Calculated properties

r²SCAN run on Rb2AgSbO4 (P4/mmm) finished: density ρ = 5.80 g/cm3, E_compound − E_competing phases = 99 meV/atom, atomisation energy per atom = 3.59 eV atom⁻¹
r2SCAN+rVV10 run on monoclinic PdTe3 (P2/m, No. 10) finished: volume = 26.4 Å³/atom
r²SCAN run on ZrSi2-type HfSi2 finished: magnetization M = 0.00 μB/atom
r²SCAN run on orthorhombic CaTeO4 (Pbcn, No. 60) finished: volume = 13.8 Å³/atom [measured: CaTeO4 (Pna21): volume = 16.87 Å³/atom (293 K, diffraction)]
r²SCAN run on tetragonal PrIrGe (P4/nmm, No. 129) finished: volume = 21.5 Å³/atom
r²SCAN run on orthorhombic CuSi (Cmcm, No. 63) finished: enthalpy of formation = 0.17 eV atom⁻¹
HSE run on rhombohedral Li6LuN3 (R-3m, No. 166) finished: volume = 11.0 Å³/atom
r2SCAN+U+rVV10 run on orthorhombic NiCr2O7 (Cmcm, No. 63) finished: modulus of elasticity in shear = 17 GPa, Young's modulus E = 40 GPa
r²SCAN run on orthorhombic Zr4Ge3As4Te (Pmm2, No. 25) finished: density ρ = 7.09 g/cm3, atomisation energy per atom = 4.88 eV atom⁻¹, total density of states (TDOS) at EF = 0.245 per eV per atom
RPBE run on SmZr2N3 (P63mc), (10-10) surface finished: adsorption energy of atomic hydrogen at the GGA-RPBE level = -0.72 eV
r²SCAN run on orthorhombic CsZr4Si4Te4 (Cmmm, No. 65) finished: modulus of elasticity in shear = 27 GPa, Young's modulus E = 67 GPa
r²SCAN run on Ti5PbC4 (P63/mmc) finished: magnetization M = 0.00 μB/atom
r²SCAN run on orthorhombic Pb2As2O7 (Imma, No. 74) finished: enthalpy of formation = -1.22 eV atom⁻¹
r2SCAN+rVV10 run on trigonal PbBiTe4 (P-3m1, No. 164) finished: modulus of elasticity in shear = 20 GPa, Young's modulus E = 50 GPa
r2SCAN+rVV10 run on rhombohedral CsGeCl3 finished: density ρ = 3.37 g/cm3, E_compound − E_competing phases = -16 meV/atom, atomisation energy per atom = 3.35 eV atom⁻¹ [measured: CsGeCl3 (hexagonal): density = 3.15 g/cm³ (298 K)]
r²SCAN run on BN (R3m) finished: CBM effective mass = 0.49 m_e